CuMg<sub>2</sub>GaS<sub>4</sub> [#121]
functional: B3LYP
remark: without LO-TO splitting
ω<sub>max</sub>(Γ): 354 cm⁻¹

Mg<sub>2</sub>HgSe<sub>3</sub> [#36]
functional: HSEsol
remark: without LO-TO splitting
ω<sub>max</sub>(Γ): 291 cm⁻¹

SrNb<sub>2</sub>O<sub>6</sub> [#62]
functional: HSE
remark: without LO-TO splitting
ω<sub>max</sub>(Γ): 904 cm⁻¹

ZnGa<sub>2</sub>GeN<sub>4</sub> [#31]
functional: r²SCAN
remark: without LO-TO splitting
ω<sub>max</sub>(Γ): 753 cm⁻¹

Er<sub>3</sub>O<sub>4</sub>Cl [#63]
functional: r²SCAN
remark: without LO-TO splitting
ω<sub>max</sub>(Γ): 635 cm⁻¹

alpha-Zn<sub>3</sub>V<sub>2</sub>O<sub>8</sub>
functional: r²SCAN
remark: without LO-TO splitting
ω<sub>max</sub>(Γ): 899 cm⁻¹

CuGeAsS [#29]
functional: r²SCAN+rVV10
remark: without LO-TO splitting
ω<sub>max</sub>(Γ): 387 cm⁻¹

Sr(N<sub>3</sub>)<sub>2</sub> [#70]
functional: r²SCANh
remark: without LO-TO splitting
ω<sub>max</sub>(Γ): 2209 cm⁻¹

CaMgO<sub>2</sub> [#115]
functional: HSE
remark: without LO-TO splitting
ω<sub>max</sub>(Γ): 494 cm⁻¹

AsIO5 [Cc]
functional: HSE
remark: without LO-TO splitting
ω<sub>max</sub>(Γ): 954 cm⁻¹

cubic SrTiO3 [Pm-3m]
functional: r²SCANh
remark: without LO-TO splitting
ω<sub>max</sub>(Γ): 542 cm⁻¹
measured: highest zone-centre phonon = 546 cm⁻¹ (cubic perovskite, earlier experimental reports)

Li<sub>2</sub>ThTe<sub>3</sub> [#12]
functional: r²SCANh
remark: without LO-TO splitting
ω<sub>max</sub>(Γ): 223 cm⁻¹

Co<sub>2</sub>FeO<sub>4</sub> [#74]
functional: r²SCAN+U
remark: without LO-TO splitting
ω<sub>max</sub>(Γ): 682 cm⁻¹

langasite-type Ba<sub>3</sub>Fe<sub>3</sub>SbSi<sub>2</sub>O<sub>14</sub>
functional: r²SCAN+U
remark: without LO-TO splitting
ω<sub>max</sub>(Γ): 987 cm⁻¹

Dy<sub>2</sub>Te<sub>4</sub>O<sub>11</sub> [#15]
functional: HSE
remark: without LO-TO splitting
ω<sub>max</sub>(Γ): 810 cm⁻¹

LiSr2InB4O10 [P21/c]
functional: r²SCANh
remark: without LO-TO splitting
ω<sub>max</sub>(Γ): 1447 cm⁻¹